How well do first-principles methods describe NdVGe3 (P63/mmc)?

Lattice constant a: calculated: GGA-PBE 6.27 Å | measured: 6.215 Å (polycrystal, powder X-ray diffraction)
Lattice constant c: calculated: GGA-PBE 5.623 Å | measured: 5.64 Å (polycrystal, powder X-ray diffraction)